First-principles data

According to r2SCAN+rVV10, KCuTeO5 (P21/m) has a compression modulus of 51 GPa.
At the r2SCAN meta-GGA level, YZr$_{2}$N$_{3}$ (P$\bar{3}$m1, #164) shows a compression modulus of 231 GPa.
At the r2SCAN meta-GGA level, LaNiGa$_{3}$ (Cmmm, #65) shows a net magnetization of 0.0 Bohr magnetons per atom.
At the r2SCAN+rVV10 level, the InSb$_{2}$Se$_{3}$S$_{3}$ (10$\bar{1}$1) surface (P$\bar{3}$1m, #162) shows a surface energy γ of 0.3 J/m^2.
According to r2SCAN meta-GGA, AgCu2TaTe2S2 (I-4m2) has a volume per atom of 26 Å3/atom.
According to r2SCAN meta-GGA, Mg$_{2}$Sn$_{3}$O$_{8}$ (P$\bar{1}$, #2) has a volume per atom of 12 Å3/atom.
According to r2SCAN meta-GGA, Pd$_{5}$Sb (C2/m, #12) has a shear modulus of 40 GPa and a Young's modulus of elasticity of 111 GPa.
At the r2SCAN meta-GGA level, ordered Cs$_{2}$Ba$_{0.5}$Ca$_{0.5}$H$_{4}$ (Cmmm, #65) shows a compression modulus of 15 GPa.
At the HSE06 hybrid DFT level, Sr3SiO (Pnma) shows a calculated band gap of 0.7 eV. In experiments on Sr3SiO (Pnma), the optical gap is 0.84 eV (from a Tauc plot for a direct gap, at room temperature, by diffuse reflectance, on a pressed powder).
At the HSE06 hybrid DFT level, Hg$_{3}$S$_{2}$F$_{2}$ (I2$_{1}$3, #199) shows a calculated minimum vertical gap between the valence and conduction bands of 3.40 eV.
According to r2SCAN meta-GGA, BaNb$_{2}$O$_{6}$ (Fd$\bar{3}$m, #227) has a formation energy from the elements of -3.0 eV/atom.
At the RPBE level, the Na$_{4}$Pt$_{4}$Cu$_{3}$Ag (001) surface (C2/m, #12) shows an energy of hydrogen adsorption with the revised Perdew–Burke–Ernzerhof (RPBE) functional of -0.35 eV, an E$_{ads}$ of OH (RPBE) of -0.12 eV and a ΔE_H* − ΔE_OH* from RPBE of -0.23 eV.
According to r2SCAN+U+rVV10, CuSeO$_{4}$ (P$\bar{1}$, #2) has a largest atomic magnetic moment of 0.74 μB, a magnetization of 0.00 T and a magnetic energy difference ΔE = E$_{other}$ − E$_{FM}$ (lowest-energy other order) of -13 meV per magnetic atom. In the lab, CuSeO4 (Pnma) shows an ordered moment of 0.9 μB (for Cu, give or take 0.1, at 7.2 K, by neutron diffraction, on a powder).
At the r2SCAN meta-GGA level, Cu$_{3}$HfTa$_{3}$O$_{12}$ (R3c, #161) shows a crystal density of 8.32 g cm⁻³, a formation energy ΔE$_{cp}$ relative to the most competing phases of 95 meV per atom, an atomization energy per atom of 6.42 eV/atom and a total density of states (TDOS) at E$_{F}$ of 0.45 per eV per atom.
According to r2SCAN meta-GGA, BaThCuZnSi$_{2}$ (P3m1, #156) has a shear modulus of 46 GPa and a Young's modulus of elasticity of 115 GPa.
At the r2SCAN meta-GGA level, Y$_{4}$Cu$_{2}$Te$_{3}$ (P$\bar{3}$m1, #164) shows a net magnetization of 0.0 Bohr magnetons per atom.
At the r2SCAN meta-GGA level, VW$_{8}$ (I4/mmm, #139) shows a net magnetization of 0.0 Bohr magnetons per atom.
At the r2SCAN meta-GGA level, the TaW$_{7}$ (100) surface (P4/mmm, #123) shows a surface energy γ of 3.5 J/m^2.
According to r2SCAN meta-GGA, ZrNi$_{2}$Zn$_{3}$ (Imm2, #44) has a crystal density of 8.15 g cm⁻³, a formation energy ΔE$_{cp}$ relative to the most competing phases of 21 meV per atom, an atomization energy per atom of 3.57 eV/atom and a total density of states (TDOS) at E$_{F}$ of 0.24 per eV per atom.
According to r2SCAN meta-GGA, Fe$_{14}$Pd$_{44}$BeSi (Pm, #6) has a net magnetization of 1.0 Bohr magnetons per atom.
At the revTPSS level, Ca$_{2}$IrPd$_{7}$Al$_{2}$ (Pmmm, #47) shows a net magnetization of 0.0 Bohr magnetons per atom.
According to r2SCAN meta-GGA, the Tl$_{2}$WO$_{6}$ (03$\bar{3}$2) surface (P321, #150) (remark: may be polar) has a surface energy γ of 0.8 J/m^2.
According to r2SCAN+rVV10, ordered In$_{0.25}$Ga$_{0.5}$Al$_{0.25}$As (I$\bar{4}$2m, #121) has a crystal density of 5.06 g cm⁻³, a formation energy ΔE$_{cp}$ relative to the most competing phases of 13 meV per atom and an atomization energy per atom of 3.54 eV/atom.
At the r2SCAN meta-GGA level, HfNbB$_{4}$ (Cmcm, #63) shows a crystal density of 9.13 g cm⁻³, a formation energy ΔE$_{cp}$ relative to the most competing phases of -4 meV per atom, an atomization energy per atom of 7.18 eV/atom and a total density of states (TDOS) at E$_{F}$ of 0.22 per eV per atom.
According to HSE06 with spin-orbit coupling where it matters, at 300 K, YAsO4 (Cmcm) has a m*$_{DOS}$,e (HSE06) of 0.49 mₑ.
At the r2SCAN+rVV10 level, CsLa3Al2Si2Te2 (R-3m) shows a formation energy from the elements of -1.1 eV/atom.
According to r2SCAN+rVV10, Cs3SiB11H2 (I4mm) has a volume per atom of 14 Å3/atom.
According to r2SCAN meta-GGA, Sc4C2SCl (R-3m) has a crystal density of 3.62 g cm⁻³, a formation energy ΔE$_{cp}$ relative to the most competing phases of -17 meV per atom, an atomization energy per atom of 5.94 eV/atom and a total density of states (TDOS) at E$_{F}$ of 0.25 per eV per atom.
At the r2SCAN+U level, Rb$_{2}$CoTe$_{3}$O$_{12}$ (Pmna, #53) shows a formation energy from the elements of -1.3 eV/atom.
At the r2SCAN meta-GGA level, Na$_{7}$Nb$_{8}$O$_{24}$ (R3, #146) (remark: the magnetic order is undecided) shows a largest atomic magnetic moment of 0.06 μB, a magnetization of 0.02 T and a magnetic energy difference ΔE = E$_{other}$ − E$_{FM}$ (lowest-energy other order) of 1 meV per magnetic atom.
According to r2SCAN meta-GGA, PtAl7F24 (C2/m) has a formation energy from the elements of -3.5 eV/atom.
According to r2SCAN+rVV10, KW$_{4}$N$_{5}$ (P4/mmm, #123) has a volume per atom of 13 Å3/atom.